| compound | space group | functional | calculated energy gap [eV] | observed |
|---|---|---|---|---|
| C19H16F4O | P-1, no. 2 | HSE06 | 3.5 | - |
| SbB2O4F | P32 | HSE06 | 5.7 | - |
| CaSb2O4 | P42/mbc | HSE06 | 3.6 | - |
| SrFeO3 | P21/m, no. 11 | r2SCAN+U | 0.5 | SrFeO3 (Pm-3m): band gap = 0.0 eV (film, ellipsometry) |
| B2O3 | P212121, no. 19 | HSE06 | 10.1 | B2O3 (amorphous): optical gap = 7.2 eV (UV absorption edge) |
| Tl3Cu2Cl4F2 | I4/mmm, no. 139 | r2SCAN | 0.0 | - |
| BaSi6ON8 | Imm2, no. 44 | r2SCAN | 4.8 | - |
| SnGe | P63mc, no. 186 | HSE06 | 0.0 | - |
| Ba6ZrS8 | Fm-3m, no. 225 | HSE06 | 3.2 | - |
| Pd6Si5 | P21/m, no. 11 | r2SCAN | 0.0 | - |
| SrCa2CoF8 | P2/m, no. 10 | HSE06 | 5.9 | - |
| BaCu2CrS4 | I222 | HSE06 | 1.2 | - |
| CoTa3(PO4)6 | P1, no. 1 | HSE06 | 3.3 | - |
| IrNb15S32 | P1, no. 1 | r2SCAN+rVV10 | 0.0 | - |
| PdSnGe | F-43m, no. 216 | r2SCAN | 0.0 | - |
| RbIrSbO6 | P312, no. 149 | HSE06 | 1.7 | - |